First-principles data

formula  space group  case  experiment  functional  remark  top zone-centre optical mode [cm⁻¹]
monoclinic Sn2Pb2S3Se  Cm, #8  -  -  SevenNet-l3i5 (machine-learned potential)  without LO-TO splitting  216
rhombohedral PtTe (platinum telluride)  R-3m, #166  -0.8% (0001) biaxial strain  PtTe (R-3m): highest zone-centre phonon = 185.1 cm⁻¹ (film, Raman)  optB88-vdW  without LO-TO splitting  166
monoclinic Sr6Se3TeS2  C2/m, #12  in the Ba6Se3TeS2 lattice  -  HSE06  without LO-TO splitting  167
hexagonal Ti4CuInC2 (titanium copper indium carbide)  P-6m2, #187  -  -  PBEsol  without LO-TO splitting  639
rhombohedral InGa4AsBi4  R3m, #160  -  -  PET-OMat-S (machine-learned potential)  without LO-TO splitting  215
rhombohedral K3RbBeAs2 (potassium rubidium beryllium arsenide)  R3m, #160  -  -  r²SCAN  without LO-TO splitting  786
cubic Ti-Ir-Bi compound Ti6IrBi  Pm-3, #200  +0.5% (001) biaxial strain  -  PBEsol  without LO-TO splitting  308
cubic TiRhAs (titanium rhodium arsenide)  F-43m, #216  -  -  PET-OMat-S (machine-learned potential)  without LO-TO splitting  250